Simulation summary

Q: What does hybrid DFT (HSE06) give for MnSe (I-4m2) (biaxially strained by +2% in the (110) plane, cell otherwise fixed)?
A: The largest atomic spin magnetic moment is 4.364 μ_B.

Task: estimate the DFT (r2SCAN) result for LuYAl2O6 (Imm2).
Answer: volumetric mass density 6.859 g/cm^3, mean distance to the closest neighbouring atom 1.949 Å, lattice parameter along the a axis 5.187 Å, cell parameter along the b axis 7.412 Å, unit-cell edge length c 5.212 Å and mean bond length between the Lu site and its 12 nearest neighbours 2.623 Å

Measurements on PdTe2 (P-3m1) at ambient pressure find a volume of 23.90 Å³/atom (113 K, diffraction).
Q: What does DFT (PBEsol) give for merenskyite (PdTe2) (at 6 gigapascals)?
A: The V/N is 22 Å^3/atom.

Q: What does SCAN give for Co3Ni2Si10 (C2/m)?
A: The D(E) averaged from about 0.4 eV below to about 0.4 eV above EF is 0.205 states/eV per atom.